M08-HX gives barium strontium hafnium sulfide (BaSrHfS₄) (No. 65) (+0.5% biaxial strain in the (001) plane) a calculated minimum direct band gap of 3.975 eV. HSE06 predicts that copper aluminum selenide (CuAlSe₂) (No. 160) has a calculated minimum direct band gap of 0.227 eV. Experiment gives CuAlSe2 (chalcopyrite, I-42d) a band gap of 2.67 eV. r2SCAN gives Y₄Ag₃In intermetallic (No. 123) a ΔH_f of -0.42 eV per atom. r2SCAN gives BaAl4S7 (C2/c) a ΔH_f of -1.51 eV per atom. PBEsol gives F1 I1 Na1 (No. 139) a volume per atom of 23.6 Å³ per atom. r2SCAN predicts that HfTi3O8 (Cm) (-2% biaxial strain in the (100) plane) has an a-axis lattice constant of 10.79 Å, a unit-cell edge length b of 3.768 Å, a c of 7.503 Å, a theoretical density of 5.221 g/cm3, a ⟨d_NN⟩ of 1.922 Å and a shortest Hf–neighbor distance in the first coordination shell of 1.972 Å. HSE06 gives CoGaAl2 (Cmcm) (remark: without LO-TO splitting) a top zone-centre optical mode of 406 cm-1. rev-vdW-DF2 gives indium gallium sulfide (InGa₃S₄) (No. 160) an electron effective mass m* of 0.17 m0. r2SCAN gives Ca1 I1 N1 Sr1 (No. 186) a transverse acoustic velocity v_T in polycrystalline form of 2.634 km/s and a Debye characteristic temperature from elastic data of 297.8 K. r2SCAN gives MoPd intermetallic (No. 51) (+4.5% biaxial strain in the (100) plane, other dimensions held) a ⟨d_NN⟩ of 2.764 Å, a shortest Pd–neighbor distance in the first coordination shell of 2.795 Å and a longest Pd bond length in the first coordination shell of 3.000 Å. PBEsol predicts that Br1 H1 O1 Pb1 (No. 186) has a ΔH_f of -1.12 eV per atom. evGW0@r2SCAN predicts that As1 Br1 Te1 (No. 12) (on the lattice of TeAsI) has a calculated band gap E_g of 1.31 eV. PET-MAD-S 1.6 (machine-learned potential) gives niobium nitride (Nb₄N₃) (No. 166) (remark: without LO-TO splitting) a top zone-centre optical mode of 487 cm-1. r2SCAN predicts that Co₃Sn₂Pd₂Ni intermetallic (No. 115) has a net spin moment of 0.67 μB/atom. r2SCAN+D3(BJ) gives selenium(VI) oxide (SeO₃) (No. 114) (at 2 GPa) an a-axis lattice constant of 9.419 Å, a c of 4.833 Å, a theoretical density of 3.934 g/cm3, a ⟨d_NN⟩ of 1.639 Å, a shortest Se–neighbor distance in the first coordination shell of 1.587 Å and a longest Se bond length in the first coordination shell of 1.593 Å. Experimentally, SeO3 (P-421c) at ambient pressure has a = 9.636, c = 5.28 Å (diffraction). Experimentally, SeO3 (tetragonal, P-421c) at ambient pressure has a density of 3.44 g/cm³ (298 K). HSE06 gives As1 O2 Ti3 (No. 164) a lowest zone-center optical phonon frequency (negative if imaginary) of 137.2 cm-1. HISS predicts that Pd₉AuSn₂ intermetallic (No. 123) has a calculated band gap E_g of 0.00 eV. MEAM (force field) predicts that Pt₂Al₃ intermetallic (No. 164) (-2.4% uniaxial strain along [0001]) (remark: without LO-TO splitting) has a top zone-centre optical mode of 508 cm-1. HSE06 gives barium gallium oxide (BaGa₄O₇) (No. 31) (+0.5% biaxial strain in the (001) plane) a calculated minimum direct band gap of 4.641 eV. HSE06 gives trilithium vanadate (Li₃VO₄) (No. 121) a calculated band gap E_g of 5.70 eV. Measurements on Li3VO4 (Pmn21) find an optical gap of 3.87 eV (single crystal, UV-visible transmission edge). PBEsol predicts that FeSnAl intermetallic (No. 107) has a net spin moment of 0.33 μB/atom. rSCAN predicts that tin germanide (Sn₃Ge₅) (No. 160) (remark: doubtful: it includes the strain energy of another functional's geometry) has a ΔH_f of 0.09 eV per atom. LMBJ gives Hg1 Mg3 S1 Se3 (No. 6) a harmonic mean of the directional hole effective masses of 0.607 m0. r2SCAN-L gives SnTe2 (P63mc) (-2% biaxial strain in the (0001) plane) a calculated band gap E_g of 0.00 eV.